{"formula": "β-Li3PO4", "sg": "Pmn21", "case": "-1.5% biaxial strain in the (100) plane", "experiment": "Li3PO4 (Pmn21): a = 6.115, b = 5.239, c = 4.855 Å (diffraction, on the paper's own axes); unstrained Li3PO4 (lithiophosphate, Pmn21): density 2.46 g/cm³ (measured specific gravity)", "xc": "PBE", "a-axis lattice constant [Å]": 6.222, "lattice constant b [Å]": 5.196, "c lattice constant [Å]": 4.824, "volumetric mass density [g/cm^3]": 2.466, "mean nearest-neighbour (NN) spacing [Å]": 1.698, "distance from phosphorus to the closest atom in its first coordination shell [Å]": 1.556}
{"formula": "zinc-blende TiC", "sg": "F-43m", "experiment": "TiC (Fm-3m): volume 10.13 Å³/atom (diffraction)", "xc": "LDA", "volume [Å³ per atom]": 13}
{"formula": "PbTi2HfO6", "sg": "P4/mmm", "xc": "PBEsol", "density of states N(E) averaged over approximately EF ± 0.2 eV [states/eV per atom]": 0.680, "maximum spin magnetic moment on a single atom [μ_B]": 0.012}
{"formula": "Hf3Co3GeSi2", "sg": "P-6", "case": "+6.75% shear strain between [11-20] and [0001]", "xc": "MACE-MPA-0 (machine-learned potential)", "energy relative to the unstrained structure [meV per atom]": 28.50, "shear stress σs [GPa]": 9.067}
{"formula": "Al4As3Sb", "sg": "Amm2", "xc": "GFN1-xTB (tight binding)", "remark": "without LO-TO splitting", "maximum zone-center phonon frequency (no LO-TO splitting) [cm-1]": 369}
{"formula": "LiCu3In2", "sg": "P-3m1", "xc": "PW91", "density of states N(E) averaged over approximately EF ± 0.4 eV [states/eV per atom]": 0.375}
{"formula": "BiSb5Se2Te7", "case": "nanosheet", "xc": "LDA", "remark": "doubtful", "valence band maximum below the vacuum level [eV]": 5.4}
{"formula": "As4P3Cl3", "sg": "Pc", "case": "+0.75% biaxial strain in the (001) plane", "xc": "HSE06@PBE", "theoretical lowest direct band-gap energy E_dir [eV]": 1.251}
{"formula": "Sn2Si3Ge5", "sg": "Imm2", "xc": "SevenNet-0 (machine-learned potential)", "θD^el [K]": 218.6}
{"formula": "LuYAl2O6", "sg": "P4/mmm", "xc": "PBE", "volume [Å³ per atom]": 10}
{"formula": "Cs4F2ICl", "sg": "P4/m", "xc": "PBE0@PBE", "theoretical energy gap [eV]": 5.0}
{"formula": "RuNiSi4", "sg": "R-3m", "case": "at 6 GPa", "xc": "PBEsol", "ΔV/V0 [%]": -3.319}
{"formula": "TiMoN2", "sg": "P-6m2", "xc": "PBEsol", "basal-plane ρλ [10⁻¹⁶ Ω m²]": 19.73, "ρ0λ along c [10⁻¹⁶ Ω m²]": 58.65}
{"formula": "Pt", "experiment": "density 21.45 g/cm³ (pure), a = 3.923 Å (face-centered cubic)", "xc": "PBEsol", "volumetric mass density [g/cm^3]": 21.55, "mean nearest-neighbour (NN) spacing [Å]": 2.770, "a-axis lattice constant [Å]": 3.918, "average Pt-site bond length (12 nearest neighbors) [Å]": 2.770}
{"formula": "GeSn2N4", "sg": "P21/m", "case": "-1.5% uniaxial strain along [001]", "xc": "PET-OMat-S (machine-learned potential)", "energy relative to the unstrained structure [meV per atom]": 1.311, "axial stress under uniaxial loading (tensile positive) [GPa]": -1.756}
{"formula": "BiTe", "sg": "Fm-3m", "case": "+0.5% biaxial strain in the (110) plane", "experiment": "unstrained BiTe (Fm-3m): volume 33.85 Å³/atom (diffraction)", "xc": "GFN1-xTB (tight binding)", "volume [Å³ per atom]": 31}